HSE06 run on Zr6CuTe2 [P-62m] (remark: doubtful: it includes the strain energy of another functional's geometry) finished: formation energy from the elements = -0.61 eV atom⁻¹
HSE06 run on TiCoAl intermetallic [P6₃/mmc, hexagonal] (remark: doubtful: it includes the strain energy of another functional's geometry) finished: formation energy from the elements = -0.33 eV atom⁻¹
PET-MAD-S 1.6 (machine-learned potential) run on Li2AgAsSeS3 [Cm] finished: formation energy from the elements = -0.68 eV atom⁻¹
r2SCAN run on MgCdZn₂SeS₃ [Cm, monoclinic] (remark: doubtful: it includes the strain energy of another functional's geometry) finished: formation energy from the elements = -1.02 eV atom⁻¹
HSE06 run on MgHN [Ama2, orthorhombic] finished: formation energy from the elements = -0.64 eV atom⁻¹
PET-OMat-S (machine-learned potential) run on Sc₂GeSe [R3̄m, rhombohedral] finished: formation energy from the elements = -1.25 eV atom⁻¹
PET-MAD-S 1.6+D3(BJ) (machine-learned potential) run on Sb6S4Se2Te3 [Cm] finished: formation energy from the elements = -0.26 eV atom⁻¹
r2SCAN+D3(BJ) run on Li₄Ba₂SrCaBi₄ [C2/m, monoclinic] (remark: doubtful: it includes the strain energy of another functional's geometry) finished: formation energy from the elements = -1.01 eV atom⁻¹
r2SCAN+SOC run on CsRbTe₃ (cesium rubidium telluride) [Cmc2₁, orthorhombic] (remark: doubtful: it includes the strain energy of another functional's geometry) finished: formation energy from the elements = -0.90 eV atom⁻¹
PET-OMAD-S (machine-learned potential) run on CsAgCl2 [P4/nmm] finished: formation energy from the elements = -1.25 eV atom⁻¹
r2SCAN run on 1T-hafnium ditelluride [P3̄m1, trigonal], 2D sheet, 1 layer (remark: doubtful: it includes the strain energy of another functional's geometry) finished: formation energy from the elements = -0.97 eV atom⁻¹
PBEsol run on TaTi₅ intermetallic [P6/mmm, hexagonal] finished: formation energy from the elements = 0.03 eV atom⁻¹
PET-OMat-S (machine-learned potential) run on NiTi [P21/m] finished: formation energy from the elements = -0.40 eV atom⁻¹ [experiment: NiTi (Pm-3m): formation enthalpy -62.19 kJ/mol (solution calorimetry in liquid Al)]
r2SCAN+D3(BJ) run on MgGa2Te4 [R-3m], sheet, 1 layer finished: formation energy from the elements = -0.52 eV atom⁻¹
MS2 run on Cs₂CeI₆ (cesium cerium iodide) [P3̄m1, trigonal] (remark: doubtful: it includes the strain energy of another functional's geometry) finished: formation energy from the elements = -1.55 eV atom⁻¹
HSE06 run on RhCu₅ intermetallic [C2/m, monoclinic] (remark: doubtful: it includes the strain energy of another functional's geometry) finished: formation energy from the elements = 0.01 eV atom⁻¹
r2SCAN run on SrZn₂InGa intermetallic [I4mm, tetragonal] finished: formation energy from the elements = -0.37 eV atom⁻¹
LAK run on Ti3Ni2Pt2Bi4 [C2] (remark: doubtful: it includes the strain energy of another functional's geometry) finished: formation energy from the elements = -0.29 eV atom⁻¹
PET-MAD-S 1.6 (machine-learned potential) run on LiCuGa₂Se₄ (lithium copper gallium selenide) [I4̄2m, tetragonal] finished: formation energy from the elements = -0.80 eV atom⁻¹
MACE-MPA-0 (machine-learned potential) run on La₅Ga₂ intermetallic [Ibam, orthorhombic] finished: formation energy from the elements = -0.34 eV atom⁻¹
PBEsol run on UReB₄ (uranium rhenium boride) [Cmmm, orthorhombic] finished: formation energy from the elements = -0.55 eV atom⁻¹
MACE-MPA-0 (machine-learned potential) run on NiAgCu₄ intermetallic [P3̄m1, trigonal] finished: formation energy from the elements = 0.09 eV atom⁻¹
rVV10 run on NiSe (nickel selenide) [R3̄m, rhombohedral], 2D sheet, 1 layer finished: formation energy from the elements = -0.13 eV atom⁻¹
BEEF-vdW run on BaRh2Si2 [P21/c] (remark: doubtful: it includes the strain energy of another functional's geometry) finished: formation energy from the elements = -0.84 eV atom⁻¹